monoclinic HgCd2MgS4 (space group Pm, no. 6), +2.4% [001] uniaxial strain | r²SCAN | calculated bandgap: 1.46 eV
cubic Si7Ge (space group P-43m, no. 215) | LDA | mixing energy relative to Ge and Si in the Fd-3m structure: 6.181 meV/atom
orthorhombic ZnMg3O4 (space group Cmmm, no. 65), external pressure of 2 GPa | r²SCAN | longest O bond length in the first coordination shell: 2.125 Å | ΔV/V_0: -1.103 %
cubic AlRu2Si (space group Fm-3m, no. 225), +1% strain along [110], no Poisson relaxation | HSE (remark: without LO-TO splitting) | highest-frequency Γ mode without LO–TO splitting: 360 cm-1
tetragonal Al2PdIr2FeTi2 (space group P-4m2, no. 115), +1% biaxial strain parallel to (001) | SevenNet-l3i5 (machine-learned potential) | elastic strain energy: 0.787 meV/atom | half-trace of the in-plane stress tensor (compression negative): 0.965 GPa
orthorhombic ZrMg2GeN4 (space group Pmn21, no. 31) | GGA-PBEsol | formation energy from the elements: -0.96 eV per atom
trigonal TiBaP2O8 (space group P-3m1, no. 164) | r²SCAN+D3(BJ)-ATM | calculated bandgap: 2.85 eV [experiment: TiBaP2O8 (phase not stated): band gap 3.8 eV (298 K)]
monoclinic MnAsS4 (space group C2/m, no. 12) | LDA | average volume per atom: 17.8 A^3/atom
WHf3Se8 (space group P-6m2) | rSCAN | calculated bandgap: 0.00 eV
rhombohedral AgInSe2 (silver indium selenide) (space group R-3m, no. 166), +1.5% biaxial strain parallel to (11-20), zero out-of-plane strain | GGA-PBEsol (remark: without LO-TO splitting) | highest-frequency Γ mode without LO–TO splitting: 158 cm-1 [experiment: unstrained AgInSe2 (I-42d): highest zone-centre phonon 219 cm⁻¹ (single crystal, polarised far-infrared reflectivity at room temperature)]
rhombohedral Sn5SSe2Te2 (space group R3m, no. 160) | GGA-PBEsol (remark: without LO-TO splitting) | highest-frequency Γ mode without LO–TO splitting: 193 cm-1
monoclinic Al4Se3Po2 (space group C2/m, no. 12) | LDA | average volume per atom: 22.8 A^3/atom
BaAl2O4 (space group C2) | HSE | formation energy from the elements: -3.22 eV per atom [experiment: BaAl2O4 (P63): formation enthalpy -2324 kJ/mol (298 K, Kubaschewski's thermochemical tables)]
tetragonal VNbSi (space group P4/nmm, no. 129) | r²SCAN | intrinsic resistivity at 300 K: 21.7 μΩ-cm
tetragonal Ga3P2As (space group I-4m2, no. 119), -1% biaxial strain parallel to (001) | PBEsol+D3+SOC | calculated bandgap: 1.22 eV
CdMn4Se4Te (space group Cm) | GGA-PBEsol (remark: not the ground state) | net magnetization: 1.98 μB/atom
rhombohedral CO2 (carbon dioxide) (space group R-3m, no. 166), external pressure of 3 GPa | MACE-MPA-0+D3(BJ) (machine-learned potential) | average volume per atom: 13.3 A^3/atom [experiment: CO2 (Pa-3) at ambient pressure: volume 14.82 Å³/atom (150 K, diffraction)]
MnO (space group P63mc), on the lattice of CdO | PBEsol+DMFT | calculated bandgap: 2.50 eV [experiment: unstrained MnO (Fm-3m): band gap 3.7 eV]
monoclinic Sn3Ge3Se2Te4 (space group Cm, no. 8) | r²SCAN+rVV10 | crystal density: 6.097 g/cc
rhombohedral SnBi2PbO6 (space group R3, no. 146) | HSE | calculated E_g^dir: 3.553 eV
monoclinic Hg2Br3I (space group Cm, no. 8), external pressure of 2 GPa | SevenNet-l3i5+D3(BJ) (machine-learned potential) | average volume per atom: 29.0 A^3/atom
BaPbO3 (space group Imma) | GW (G0W0 from r²SCAN) (remark: doubtful) | calculated bandgap: 0.78 eV
cubic FeY3Sb (space group Pm-3m, no. 221) | GGA-PBEsol (remark: doubtful) | mean distance to the closest neighbouring atom: 2.714 Å
stannite copper cadmium tin selenide, -1.2% biaxial strain parallel to (100) | TPSSh | calculated E_g^dir: 0.319 eV [experiment: unstrained Cu2CdSnSe4 (tetragonal, I-42m): band gap 0.96 eV]
trigonal ZnO (zinc oxide) (space group P3m1, no. 156), -2.4% biaxial strain parallel to (0001) | GLLB-SC | calculated E_g^dir: 2.196 eV [experiment: unstrained ZnO (P63mc): band gap 3.37 eV (300 K)]
rhombohedral HfBi2PbO6 (space group R3, no. 146) | MACE-MPA-0 (machine-learned potential) (remark: without LO-TO splitting) | highest-frequency Γ mode without LO–TO splitting: 561 cm-1
monoclinic Cu2MgSiSeTe3 (space group Cm, no. 8), +2.25% biaxial strain parallel to (001), zero out-of-plane strain | HISS | calculated E_g^dir: 1.974 eV | elastic strain energy: 9.614 meV/atom | half-trace of the in-plane stress tensor (compression negative): 2.468 GPa
YHfIrZn (space group F-43m) | LAK | average volume per atom: 19.9 A^3/atom
tetragonal AgPd5Te (space group P4/mmm, no. 123) | HSE | average volume per atom: 17.1 A^3/atom
orthorhombic CdZn3Te4 (space group Amm2, no. 38) | HSE | calculated bandgap: 1.93 eV
hexagonal InVTiC (space group P-6m2, no. 187) | HSE | density of states within about 0.2 eV of the Fermi energy: 0.300 states/eV per atom
tetragonal Zn3La2Ba (space group P4/mmm, no. 123) | PET-MAD-S 1.6 (machine-learned potential) (remark: without LO-TO splitting) | highest-frequency Γ mode without LO–TO splitting: 110 cm-1